Computed values

Within MACE-MPA-0 (machine-learned potential), ZnAgLaAs2 (P3m1, #156) is found to have a volume of 23.0 Å³ per atom.
Sc5AlIn2N8 (P2) (-1.5% biaxial strain in the (001) plane) was studied in SevenNet-0 (machine-learned potential), where its volume equals 11.2 Å³ per atom.
Within DFT-PBEsol, Na3Sb (Pmm2, #25) is found to have a volume of 28.0 Å³ per atom. Experimentally, Na3Sb (P63/mmc) has a volume of 29.48 Å³/atom (diffraction).
SnSbCl (P3m1) was studied in DFT (LDA), where its volume equals 28.3 Å³ per atom.
Within DFT-PBE, LaSrRbTeO6 (F-43m, #216) (at 1.5 GPa) is found to have a volume of 15.8 Å³ per atom.
Within PET-OMat-S (machine-learned potential), SnTaBa2O6 (P4/mmm, #123) (-1.2% biaxial strain in the (100) plane) is found to have a volume of 14.7 Å³ per atom.
AlGa5InSb7 (R3m, #160) (+2.4% biaxial strain in the (10-10) plane) was studied in PET-MAD-S 1.6 (machine-learned potential), where its volume equals 30.8 Å³ per atom.
Within DFT-PBE, Ba2MgIrO6 (Fm-3m) (at 20 GPa) (remark: not the ground state) is found to have a volume of 12.1 Å³ per atom.
Within DFT (LDA), AlIn6As4Sb3 (Imm2, #44) (+0.5% biaxial strain in the (001) plane) is found to have a volume of 29.4 Å³ per atom.
YGa3In2N6 (P3m1, #156) (+0.75% biaxial strain in the (0001) plane) was studied in PET-MAD-S 1.6+D3(BJ) (machine-learned potential), where its volume equals 13.9 Å³ per atom.
Within GFN1-xTB (tight binding), CuBr (P63/mmc) is found to have a volume of 22.6 Å³ per atom. When CuBr (F-43m) is measured, the volume is 23.03 Å³/atom (diffraction).
L12 Zn3Ti was studied in WC, where its volume equals 14.2 Å³ per atom. As measured, Zn3Ti (Pm-3m) has a volume of 15.20 Å³/atom (diffraction).
ZnTe (F-43m) (+3% biaxial strain in the (001) plane) was studied in DFT (r2SCAN), where its volume equals 29.3 Å³ per atom. Experimentally, unstrained ZnTe (F-43m) has a volume of 28.22 Å³/atom (diffraction).
Within SevenNet-0 (machine-learned potential), antifluorite Li2O (at 1.5 GPa) is found to have a volume of 8.3 Å³ per atom. As measured, Li2O (Fm-3m) at ambient pressure has a volume of 8.22 Å³/atom (diffraction).
NiPdGe2 (P2_1/m, #11) (+1% biaxial strain in the (001) plane) was studied in DFT-PBEsol, where its volume equals 14.6 Å³ per atom.
Within DFT-PBEsol, Nb2MoN3 (P4/mmm, #123) is found to have a volume of 10.3 Å³ per atom.